1. RbLi2Br3 in Immm: r2SCAN+rVV10 electron mass (along a) 0.36 m_e, electron mass (along c) 0.37 m_e, electron mass (along b) 0.39 m_e
2. Gd2Fe2I in P63/mmc, 155Gd Mössbauer spectrum: r2SCAN isomer shift against a source in SmPd3 (Gd) 0.25 mm/s, quadrupole coupling (Gd) 1.04 mm/s, field gradient Vzz (Gd) 2.36 ×10²¹ V/m², field gradient's asymmetry (Gd) 0.00
3. MgHg2Te3 in Cmc21: r2SCAN+rVV10 elastic constant (C11) 57.4 GPa, elastic constant (C12) 35.1 GPa, elastic constant (C13) 27.7 GPa, elastic constant (C22) 58.1 GPa, elastic constant (C23) 28.3 GPa, elastic constant (C33) 71.4 GPa
4. CsNiCl3 in P63/mmc: r2SCAN+U+rVV10 largest spin moment within a sphere 1.67 μB, best other order less best altermagnet -0.5 meV per magnetic atom [measured: ordered moment = 0.9 μB (for Ni, neutron diffraction)]
5. FeNi2GaN in P4/mmm: r2SCAN field gradient Vzz (Fe) -4.32 ×10²¹ V/m², field gradient's asymmetry (Fe) 0.00, field gradient Vzz (Ni) 2.31 ×10²¹ V/m², field gradient's asymmetry (Ni) 0.72, quadrupole coupling size (Ni) 9.04 MHz, highest NQR line (Ni) 4.89 MHz
6. C6H8N4O2 in P21/c: r2SCAN + spin-orbit coupling valence spin splitting 0.00 meV, valence spin splitting coefficient α 0.00 eV Å, conduction spin splitting 0.00 meV, conduction spin splitting coefficient α 0.00 eV Å
7. Cs6I3Cl2F in C2/m: r2SCAN+rVV10 mean Bader charge (Cs) 0.83 e, mean Bader charge (I) -0.80 e, mean Bader charge (Cl) -0.86 e, mean Bader charge (F) -0.90 e
8. RbHgIF2 in P21/m: r2SCAN+rVV10 shifted to the HSE06 gap refractive index at 589 nm (along b) 1.73, refractive index at 589 nm (at 31° from c) 1.75, refractive index at 589 nm (at 24° from a) 2.03
9. Hf12In3Bi in P4/mmm: r2SCAN absorption of a small sphere in water (400 to 700 nm) 16 μm²/μm³, absorption of a small sphere in water (700 to 1350 nm) 4.2 μm²/μm³
10. Ca2AuSb in P4/mmm: r2SCAN+rVV10 colour CIELAB (L*) 79, colour CIELAB (a*) 6, colour CIELAB (b*) 11, colour CIELAB (C*) 12
11. Cs2NaP7 in P21/c: r2SCAN+rVV10 mean Bader basin volume (Cs) 39.4 Å³, mean Bader basin volume (Na) 10.4 Å³, mean Bader basin volume (P) 28.6 Å³
12. LaYAg2As4 in P4mm: r2SCAN mean Bader charge (La) 1.60 e, mean Bader charge (Y) 1.79 e, mean Bader charge (Ag) 0.02 e, mean Bader charge (As) -0.86 e
13. Sb2CNH3F14 in P21/m: r2SCAN+rVV10 shifted to the HSE06 gap refractive index at long wavelengths 1.43, electronic permittivity 2.04, refractive index at 589 nm 1.43, birefringence at long wavelengths 0.011, birefringence at 589 nm 0.011, Abbe number 89
14. Y4RuIr3 in P4/mmm: r2SCAN unscreened plasma energy of free electrons 4.60 eV, least unscreened plasma energy over polarisations 4.54 eV, lowest plasmon 11.41 eV, plasmonic quality −ε1/ε2 at 633 nm 0.66, sunlight absorbed by an opaque piece 37 %, daylight through a 10 nm film 44 %
15. BaCuCmTe3 in Cmcm: HSE06 calculated least direct gap 1.48 eV
16. RbCuNpSe3 in Cmcm: r2SCAN+rVV10 electron effective mass 4.70 m_e
17. B2 CsBr: r2SCAN+rVV10 electron effective mass 0.47 m_e
18. CsNp(SO4)2 in P21/c: r2SCAN+U site moments (Np) 3.56 μB
19. Li6CaCeO6 in P-31c: r2SCAN nearest neighbours (Li–O) 1.94 Å, nearest neighbours (Ce–O) 2.27 Å, nearest neighbours (Ca–O) 2.36 Å
20. Na3Sc2PuS6 in C2/m: r2SCAN electrons per atom (filled shells, Sc 3d) 1.6, electrons per atom (filled shells, Pu 6d) 2.1, electrons per atom (filled shells, Pu 5f) 5.3, band centre from the valence band top (filled shells, Pu 5f) -0.58 eV, electrons per atom (filled shells, S 3p) 4.9, band centre from the valence band top (filled shells, S 3p) -3.00 eV
21. Ra2N2H in C2/c: r2SCAN mean Bader basin volume (Ra) 32.7 Å³, mean Bader basin volume (N) 15.5 Å³, mean Bader basin volume (H) 16.9 Å³
22. BaMgIrSi in P4/nmm: r2SCAN calculated band gap with spin-orbit coupling 0.00 eV
23. Ti3SeBr7 in P3: r2SCAN+U+rVV10 electron mass (in the ab plane) 10 m_e
24. K7O2I2Br in I4/mmm: r2SCAN+rVV10 electrons per atom (filled shells, K 3p) 6.0, band centre from the valence band top (filled shells, K 3p) -14.09 eV, electrons per atom (filled shells, O 2p) 5.4, band centre from the valence band top (filled shells, O 2p) -0.47 eV, electrons per atom (filled shells, I 5p) 5.7, band centre from the valence band top (filled shells, I 5p) -3.46 eV